DFT results

* Ta5WCr4 in P4/mmm, No. 123: DFT (r2SCAN) K0 234 GPa
* TaNiGa2 in P4/mmm, No. 123: DFT (r2SCAN) K0 174 GPa
* C6H4ClNO in P21, No. 4, +2% biaxial strain in the (100) plane: r2SCAN+D4 E_strain 0.467 meV per atom, average in-plane stress (σxx + σyy)/2 (tensile > 0) 0.302 GPa
* LiZnFeO3 in C2, No. 5: DFT (LDA) net magnetic moment μ 0.00 Bohr magnetons per atom
* MgCd3Te4 in R3m: vdW-DF-C09 electron effective mass 0.08 m_0
* NaCaTlSn in F-43m, No. 216: PET-OMat-S (machine-learned potential) K0 28 GPa
* β-Co, -2% uniaxial strain along [001]: DFT-PBEsol N(E) within ~0.2 eV of EF 1.131 states/eV per atom, average electron speed at the Fermi level 3.766 10⁵ m/s, spin polarization P close to the Fermi level -73.67 %, largest on-site spin moment 1.690 μB, E_strain 2.324 meV per atom, uniaxial tensile stress (negative in compression) -3.345 GPa [lab value: Co (cubic close-packed (fcc), nanocrystalline, Fm-3m): ordered moment = 1.8 μB (film, 21.6 nm, for Co, 300 K, SQUID magnetometry)]
* SnHf2S5Te in P3m1: DFT (LDA) N(E) within ~0.2 eV of EF 0.333 states/eV per atom
* calcite-type InBO3 in R-3c, +2% uniaxial strain along [1-100], other dimensions held: DFT (LDA) electron effective mass 0.45 m_0
* Nb8Sn3AuC4 in Imm2, No. 44, at 6 GPa: DFT-PBEsol volume per atom 14.9 A^3/atom
* TaRu4NiAl2 in R-3m, No. 166: DFT-PBEsol E_form -0.45 eV per atom
* ordered Hf0.5Zr0.5Si in P4/mmm, No. 123, +1% uniaxial strain along [100]: SCAN volume per atom 19.2 A^3/atom
* TiCo2Al in Fm-3m, on the lattice of TiPt2Al: DFT-PBEsol N(E) within ~0.2 eV of EF 0.453 states/eV per atom, average electron speed at the Fermi level 3.304 10⁵ m/s, spin polarization P close to the Fermi level 78.90 %, largest on-site spin moment 0.749 μB
* Hf4AgIn3 in I4/mmm, +2% biaxial strain in the (100) plane: DFT (r2SCAN) cell parameter along the c axis 17.89 Å, density 11.48 g/cm^3, mean nearest-neighbour (NN) spacing 3.065 Å, minimum distance from Hf to its nearest neighbors 3.060 Å, maximum first-shell Hf–neighbour separation r_max 3.174 Å, strain perpendicular to the (100) plane -2.179 %
* Rh4NiCu in P3m1, No. 156, -0.8% uniaxial strain along [0001]: PET-OMat-S (machine-learned potential) volume per atom 13.3 A^3/atom
* ordered Ga0.75Al0.25N in Cm, No. 8: DFT (r2SCAN) electron effective mass 0.22 m_0